{"compound": "Ga3AlN4", "space_group": "Pm, no. 6", "system": "+2.4% uniaxial strain along [010]", "experiment": "Ga3AlN4 (alloy, P63mc): band gap = 3.95 eV (film, 106 nm, 300 K, spectroscopic ellipsometry)", "method": "GW (G0W0 from PBE)", "calculated smallest direct gap [eV]": 3.543}